First-principles data

Li₄Nb₃TeO₁₂ [P1, no. 1]
functional: r²SCAN
rigidity modulus: 77 GPa
Young's modulus of elasticity: 190 GPa

CsCuScS3 [Cmcm]
functional: r²SCAN+rVV10
rigidity modulus: 23 GPa
Young's modulus of elasticity: 56 GPa

Ba2Ag3InSn4 [P-4m2], (104) surface
functional: r²SCAN
γ_surf: 0.60 J m-2

CdGa₄Sb₄Se [Imm2, no. 44]
functional: TASK
calculated E_g^dir − E_g (TASK): 0.00 eV

ThCd₃ [P6₃/mmc, no. 194]
functional: r²SCAN
rigidity modulus: 19 GPa
Young's modulus of elasticity: 53 GPa

ZrTe₅ [Cmcm, no. 63]
functional: r²SCAN, from the Fermi surface
average plasma frequency: 0.70 eV

chalcopyrite CdSiP₂
functional: Boltzmann equation in r²SCAN+rVV10
wave-like tunneling fraction of the lattice thermal conductivity at 300 K from the Boltzmann transport equation with r2SCAN: 0.73 %
lattice thermal conductivity anisotropy ratio κ_max/κ_min at 300 K (BTE, r2SCAN): 1.08
smallest eigenvalue of the κ_L tensor at 300 K (r2SCAN-BTE): 12.14 W/mK
r2SCAN Boltzmann-equation mean phonon linewidth relative to frequency at 300 K: 0.82 %
average lattice thermal conductivity at 300 K (r2SCAN+rVV10): 12.82 W/mK
experimental value: thermal conductivity 13.6 W/(m K) (295 K)

Mg₁₄CdZnO₁₆ [P4/mmm, no. 123], temperature: 300, grain: 20
functional: PBEsol
largest principal value of the PBEsol BTE lattice thermal conductivity tensor at 300 K: 14.63 W/mK
average lattice thermal conductivity of the isotopically pure crystal at 300 K (BTE, PBEsol): 14.96 W/mK
PBEsol-BTE ratio of four-phonon to total scattering for heat-transporting modes at T = 300 K: 5.2 %
PBEsol BTE phonon MFP at 50% thermal conductivity accumulation at 300 K: 155.4 nm
κ_L along a at 300 K (PBEsol, phonon BTE): 14.46 W/mK
lattice thermal conductivity along the b axis at 300 K from the Boltzmann transport equation with PBEsol: 14.46 W/mK

Nb₂Pd₈Pt [C2/m, no. 12]
functional: r²SCAN
current spin polarization (I_maj − I_min)/(I_maj + I_min): 0.00 %
minimum directional plasma frequency: 2.41 eV
ħω_p (largest principal component): 2.84 eV
ρλ product: 19.4 10⁻¹⁶ Ω m²
ρλ along the best axis: 17.9 10⁻¹⁶ Ω m²
ρ_0λ along the worst transport axis: 21.5 10⁻¹⁶ Ω m²

Tl2Re3S6 [C2/c]
functional: an optimally tuned hybrid (PBE-based)
short-range HFX fraction α_SR (tuned): 19.3 %
quadratic spread of the Wannier function used to tune the functional: 2.97 Å²

Te5O4F22 [I41/a]
functional: r²SCAN
enthalpy of formation: -1.97 eV/atom

CaCrO₃ [Pnma, no. 62]
functional: r²SCAN+U
absolute ratio of negative- to positive-Grüneisen mode contributions to thermal expansion at 300 K, calculated with r²SCAN+U: 0.00 %
average linear thermal expansion coefficient at 300 K from r2SCAN+U in the full quasi-harmonic approximation: 9.1 ppm/K

Zr₅Sn₃O [P6₃/mcm, no. 193]
functional: r²SCAN
calculated energy band gap: 0.00 eV

BaNb₈O₁₄ [Pbam, no. 55]
functional: r²SCAN
mean atomic volume: 12.5 Å³ per atom

RbNb2PSe10 [Pc]
functional: HSEsol
calculated lowest direct bandgap: 1.81 eV
calculated E_gap with SO coupling: 1.75 eV
ρ_calc: 4.77 g/cm^3
decomposition energy ΔE_d (compound minus competing phases): -9 meV per atom

Ti₂Cu₃ [I4/mmm, no. 139]
functional: r²SCAN
rigidity modulus: 54 GPa
Young's modulus of elasticity: 145 GPa

TaW₃ [Immm, no. 71], (110) facet
functional: r²SCAN
work function Φ: 4.40 eV

NaC10NF14 [P-1]
functional: HSE06
calculated lowest direct bandgap: 4.20 eV

Sr₂CdSbP [Cmc2₁, no. 36]
functional: r²SCAN+rVV10
mean atomic volume: 30.0 Å³ per atom

Ge₂S₃ [C2, no. 5]
functional: HSE06
calculated lowest direct bandgap: 2.81 eV

AgMgGaSe3 [C222]
functional: an optimally tuned hybrid (PBE-based)
short-range HFX fraction α_SR (tuned): 30.7 %
quadratic spread of the Wannier function used to tune the functional: 2.32 Å²

SrCa₂Ag₄ [Immm, no. 71]
functional: r²SCAN
compression modulus: 40 GPa

PbAl2O4 [Ama2]
functional: HSE06, of the electrons alone, at long wavelengths
birefringence magnitude: 0.041
refr. index: 1.820
experimental value: PbAl2O4 (phase not stated): refractive index 1.85 (at 589 nm, along c)

Mg₂CdTe₃ [Cc, no. 9]
functional: an optimally tuned hybrid (PBE-based, with a spin-orbit correction)
calculated E_g^dir − E_g (optimally tuned hybrid): 0.00 eV

ScInS₃ [Cmc2₁, no. 36]
functional: HSE06 with spin-orbit coupling where it matters, at 300 K
hole density-of-states effective mass (HSE06): 0.91 m0

CaZnOS [P6₃mc, no. 186]
functional: r²SCAN
calculated energy band gap: 3.39 eV
experimental value: band gap 4.27 eV (powder, diffuse reflectance)

Fe2Co3Ga [P-3m1], (11-20) surface
functional: r²SCAN
γ_surf: 2.44 J m-2

Ho5NiPb3 [P63/mcm], wavelength: 300, thickness: 10
functional: PBEsol, from the optical spectrum
intraband plasma energy ħω_p: 2.34 eV

Al2(CN2)3 [R-3c]
functional: HSE06
calculated energy band gap: 4.21 eV

NaSn₅ [P-42₁m, no. 113]
functional: r²SCAN
ρ_calc: 5.68 g/cm^3
decomposition energy ΔE_d (compound minus competing phases): 26 meV per atom
energy of cohesion: 2.97 eV/atom
total density of states (TDOS) at E_F: 0.16 per eV per atom

Ti4CN3 [Pm-3m]
functional: r²SCAN
ω_log (r2SCAN): 36.1 meV
intrinsic London penetration depth calculated with r²SCAN: 38 nm
ξ_clean: 105 nm
spread of SC gap Δ(k) over the FS, r2SCAN: 51 %
electron–phonon coupling constant times mean square phonon energy in r2SCAN: 1178 meV²

Hg2Zn2Te3Se [C2]
functional: perturbation theory (r²SCAN)
AMSET input high-frequency relative permittivity: 10.1